1. NaCl-type LiI: HSE06+D3 a 5.813 Å; vs measured: a = 6.06 Å (rock salt, X-ray diffraction)
2. half-Heusler ErPdBi: HSE06+D3 a 6.508 Å; vs measured: a = 6.595 Å (300 K, powder X-ray diffraction)
3. orthorhombic Ag8SnSe6 [Pmn2_1, No. 31]: DFT (LDA) (remark: it relaxed far from the starting structure) a 7.894 Å, lattice parameter b 7.546 Å, lattice constant c 10.712 Å; vs measured: a = 11.07 Å (β', 298 K, on the paper's own axes)
4. green phase BaY2CuO5: B3LYP a 12.255 Å, lattice parameter b 5.705 Å, lattice constant c 7.272 Å; vs measured: a = 12.188, b = 5.662, c = 7.132 Å (diffraction, on the paper's own axes)
5. monticellite (CaMgSiO4): optB88-vdW a 11.099 Å, lattice parameter b 6.386 Å, lattice constant c 4.847 Å; vs measured: a = 11.105, b = 6.381, c = 4.821 Å (diffraction, on the paper's own axes)
6. triclinic Tl4Ta2S11 [P-1, No. 2]: vdW-DF2 a 8.284 Å, lattice parameter b 9.212 Å, lattice constant c 13.898 Å, lattice angle α 71.28 deg, lattice parameter β 89.16 deg, interaxial angle gamma 85.90 deg
7. sulvanite Cu3NbSe4 [P-43m]: DFT-PBEsol a 5.591 Å; vs measured: a = 5.638 Å (X-ray diffraction)
8. C15 ZrV2 [Fd-3m, No. 227]: DFT-r2SCAN a 7.420 Å; vs measured: a = 7.43 Å (MgCu2 type)
9. Ag3CuS2 [I41/amd]: HSE06+D3 a 8.095 Å, lattice constant c 12.460 Å; vs measured: a = 8.633, c = 11.743 Å (jalpaite)
10. orthorhombic Ag8SiS6 [Pna2_1, No. 33]: OFR2 (remark: it relaxed far from the starting structure) a 14.941 Å, lattice parameter b 7.380 Å, lattice constant c 10.469 Å; vs measured: a = 15.058, b = 7.436, c = 10.541 Å (298 K, powder XRD, on the paper's own axes)
11. MnAl2O4 spinel: SCAN a 8.179 Å; vs measured: a = 8.258 Å (galaxite, spinel, 298 K, X-ray diffraction)
12. monoclinic Cs2ZnGe3S8 [P2_1/c, No. 14]: BEEF-vdW (remark: it relaxed far from the starting structure) a 7.430 Å, lattice parameter b 17.351 Å, lattice constant c 15.852 Å, lattice parameter β 123.19 deg
13. tetragonal MgF2: SCAN a 4.597 Å, lattice constant c 3.026 Å; vs measured: a = 4.62, c = 3.05 Å (rutile)
14. monoclinic ZnAs2: r²SCANh a 9.264 Å, lattice parameter b 7.692 Å, lattice constant c 8.003 Å, lattice parameter β 102.47 deg; vs measured: a = 9.287, b = 7.691, c = 8.01 Å (X-ray diffraction, on the paper's own axes)
15. orthorhombic Cs3Cu2I5 [Pnma, No. 62]: DFT-PBEsol a 10.050 Å, lattice parameter b 11.525 Å, lattice constant c 14.137 Å; vs measured: a = 10.147, b = 11.675, c = 14.386 Å (diffraction, on the paper's own axes)
16. orthorhombic BaCoF4 [Cmc2_1, No. 36]: HSE06+D3 a 4.167 Å, lattice parameter b 14.556 Å, lattice constant c 5.853 Å; vs measured: a = 4.217, b = 14.657, c = 5.866 Å (296 K, diffraction, on the paper's own axes)
17. BaPd(IO3)4 [P1]: SCAN a 5.794 Å, lattice parameter b 7.336 Å, lattice constant c 8.040 Å, lattice angle α 105.32 deg, lattice parameter β 94.04 deg, interaxial angle gamma 112.80 deg
18. cubic BaB6 [Pm-3m, No. 221]: vdW-DF-cx a 4.257 Å; vs measured: a = 4.271 Å (CaB6 type, 300 K, X-ray diffraction)
19. sigma-Ta2Al [P4_2/mnm, No. 136]: DFT-r2SCAN a 9.904 Å, lattice constant c 5.188 Å; vs measured: a = 9.828, c = 5.232 Å (Nb2Al type)
20. AlB2-type ZrB2: revPBE+D3 a 3.132 Å, lattice constant c 3.495 Å; vs measured: a = 3.17, c = 3.53 Å
21. orthorhombic PbBiO2Cl [Cmcm, No. 63]: PBE0 a 5.646 Å, lattice parameter b 12.580 Å, lattice constant c 5.580 Å; vs measured: a = 5.627, b = 12.425, c = 5.575 Å (diffraction, on the paper's own axes)
22. hexagonal Ti3SiC2 [P6_3/mmc, No. 194]: vdW-DF3-opt2 a 3.059 Å, lattice constant c 17.624 Å; vs measured: a = 3.065, c = 17.67 Å (powder, XRD)
23. 2H-SnS2 [P-3m1, No. 164]: AM05 (remark: it relaxed far from the starting structure) a 3.653 Å, lattice constant c 10.131 Å; vs measured: a = 3.638, c = 5.88 Å (CdI2 (brucite) type, one-layer hexagonal, single crystal, 300 K, single-crystal X-ray diffraction)
24. IrSe2 [Pnma]: DFT-HSE06 a 20.941 Å, lattice parameter b 3.753 Å, lattice constant c 5.947 Å; vs measured: a = 20.94, b = 3.74, c = 5.93 Å (diffraction, on the paper's own axes)
25. Re2P [Pnma]: HSE06+D3 a 5.461 Å, lattice parameter b 2.898 Å, lattice constant c 9.883 Å; vs measured: a = 5.54, b = 2.939, c = 10.04 Å (diffraction, on the paper's own axes)
26. monoclinic K3SmAs2S8 [C2/c, No. 15]: optB88-vdW a 10.394 Å, lattice parameter b 18.688 Å, lattice constant c 8.765 Å, lattice parameter β 116.30 deg
27. monoclinic CrP4 [C2/c, No. 15]: rVV10 a 5.253 Å, lattice parameter b 10.870 Å, lattice constant c 5.845 Å, lattice parameter β 110.78 deg; vs measured: a = 5.191, b = 10.76, c = 5.771 Å (on the paper's own axes)
28. trirutile NiTa2O6: HSE06+D3 (remark: D3 may have made this false) a 4.698 Å, lattice constant c 9.068 Å; vs measured: a = 4.722, c = 9.15 Å (trirutile)
29. β-ThSi2: r²SCANh a 4.107 Å, lattice constant c 4.175 Å; vs measured: a = 4.136, c = 4.126 Å (AlB2 type, high-temperature phase)
30. Pt [Fm-3m]: optB86b-vdW a 3.947 Å; vs measured: a = 3.926 Å (fcc)
31. SrAuSi3 [I4mm]: revPBE a 4.480 Å, lattice constant c 10.017 Å; vs measured: a = 4.409, c = 9.947 Å
32. vacancy-ordered double perovskite Cs2TeBr6 [Fm-3m]: DFT-PBEsol a 10.882 Å; vs measured: a = 10.916 Å (single crystal, 293 K, single-crystal X-ray diffraction)